Benchmark for TiAu4 (I4/m)

### Lattice constant c
| source | value | notes |
|---|---|---|
| GGA-PBEsol | 3.959 Å | calculated |
| LDA | 3.928 Å | calculated |
| GGA-PBE | 4.004 Å | calculated |
| r²SCAN | 3.972 Å | calculated |
| experiment | 4.002 Å | tI10 |
| experiment | 4.043 Å | NiMo4 type |
| experiment | 3.976 Å | X-ray diffraction |
| experiment | 3.975 Å | D1a |

### Lattice constant a
| source | value | notes |
|---|---|---|
| LDA | 6.417 Å | calculated |
| GGA-PBEsol | 6.465 Å | calculated |
| GGA-PBE | 6.578 Å | calculated |
| r²SCAN | 6.533 Å | calculated |
| experiment | 6.459 Å | NiMo4 type |